Simulation summary

| Formula | Symmetry | System | Theory | Remark | Result | observed |
|---|---|---|---|---|---|---|
| cubic copper(II) sulfate | F-43m | - | DFT (r2SCAN) | - | net moment 0.2 μB per atom | - |
| In3PAs2 | Pmm2 | -2% biaxial strain in the (001) plane | MACE-MPA-0 (machine-learned potential) | without LO-TO splitting | top optical phonon 314 cm⁻¹ | - |
| rhombohedral CoPd6Pt | R-3m | on the lattice of PtCoNi6 | DFT (PBEsol) | - | mean distance to the nearest neighbour 2.390 Å; mean distance from the Pd site to its 14 nearest neighbours 2.601 Å | - |
| B2 AlNi | - | +4.5% biaxial strain in the (111) plane | DFT (PBE) | - | lattice constant a 2.963 Å; density 5.481 g/cm³; mean distance to the nearest neighbour 2.459 Å; shortest distance from Ni to its first shell of neighbours 2.459 Å; longest distance from Ni to its first shell of neighbours 2.601 Å; strain normal to the (111) plane -1.831 % | unstrained AlNi (CsCl type, Pm-3m): a = 2.88 Å (298 K); unstrained AlNi (Pm-3m): density = 5.86 g/cm³ |
| orthorhombic ordered Ge0.25Si0.75O2 | Cmmm | +1.6% biaxial strain in the (001) plane | TPSS | - | mean electron mass 0.39 electron masses | - |
| Pb2HfRuO6 | P4mm | - | DFT (PBE) | - | volume 14 Å³ per atom | - |
| rhombohedral ordered Sc0.75Al0.25N | R-3m | - | PET-MAD-S 1.6 (machine-learned potential) | - | energy of formation -2.0 eV per atom | - |
| monoclinic CoCuNi | C2 | -4.5% biaxial strain in the (010) plane | AM05 | - | calculated band gap 0.0 eV | - |
| cubic HfO6Zn2Zr | Fm-3m | - | SevenNet-l3i5 (machine-learned potential) | - | volume 14 Å³ per atom | - |
| cubic GeMn3 | Pm-3m | - | DFT (PBE) | - | density of states within about 0.2 eV of the Fermi level 1.094 states/eV per atom; mean Fermi velocity 1.885 10⁵ m/s; spin polarisation near the Fermi level 59.55 %; largest spin moment on one atom 1.705 μB | ordered moment = 0.87 μB (powder, for Mn, saturation magnetisation per Mn) |
| cubic CsSnBr3 | Pm-3m | -1% biaxial strain in the (110) plane | GLLB-SC | doubtful: the result may have an error that comes from the set-up or the analysis | mean electron mass 0.16 electron masses | - |
| orthorhombic strontium stannate | Imma | -0.75% biaxial strain in the (001) plane | DFT (PBE) | - | volume 14 Å³ per atom | unstrained SrSnO3 (Pnma): volume = 13.07 Å³/atom (diffraction) |
| triclinic Ga2Ge4O11 | P-1 | on the lattice of In2Ge4O11 | rev-vdW-DF2 | - | mean electron mass 0.34 electron masses | - |
| SnSi3O8 | C2 | - | rigid-ion Morse (force field) | - | lowest optical phonon at the zone centre (negative if imaginary) 87.43 cm⁻¹ | - |
| tetragonal Ge2Pd | I4/mcm | - | SevenNet-0 (machine-learned potential) | - | energy of formation -0.2 eV per atom | - |
| rhombohedral O3RuTi | R3c | - | PET-OMat-S (machine-learned potential) | doubtful: it relaxed to a cell whose proportions differ from the given one's by over 8% | volume 10 Å³ per atom | - |
| CuBiS2 | Pnma | - | DFT (PBE) | - | lattice constant a 6.295 Å; lattice constant b 3.956 Å; lattice constant c 14.48 Å; density 6.200 g/cm³; mean distance to the nearest neighbour 2.389 Å; shortest distance from Bi to its first shell of neighbours 2.602 Å | a = 6.141, b = 3.919, c = 14.524 Å (diffraction, on the paper's own axes), density = 6.38 g/cm³ (emplectite, 298 K) |
| hexagonal Co9IrRh2 | P-62m | - | DFT (PBE) | - | calculated band gap 0.0 eV | - |
| AgC6 | P6/mmm | - | DFT (PBEsol) | - | density 3.167 g/cm³; mean distance to the nearest neighbour 1.689 Å; lattice constant a 4.246 Å; mean distance from the Ag site to its 12 nearest neighbours 3.336 Å | - |
| tetragonal Hf2O6PbSr | P4/mmm | - | MACE-MPA-0 (machine-learned potential) | - | bulk modulus 168 GPa | - |
| orthorhombic Co12NbTi3 | Cmmm | -2.25% biaxial strain in the (010) plane, other dimensions held | DFT (LDA) | - | density of states within about 0.4 eV of the Fermi level 1.213 states/eV per atom | - |
| trigonal Se2Te2VW | P3m1 | - | rev-vdW-DF2 | - | density of states within about 0.4 eV of the Fermi level 0.354 states/eV per atom; spin polarisation near the Fermi level -22.22 %; largest spin moment on one atom 0.825 μB | - |
| trigonal Al2O6ScY | P-3m1 | +1.2% biaxial strain in the (10-10) plane | hybrid DFT (HSE06) | - | calculated band gap 5.6 eV | - |
| orthorhombic AuCuIn | Cmcm | +2% biaxial strain in the (001) plane | DFT (LDA) | - | density of states within about 0.2 eV of the Fermi level 0.280 states/eV per atom | - |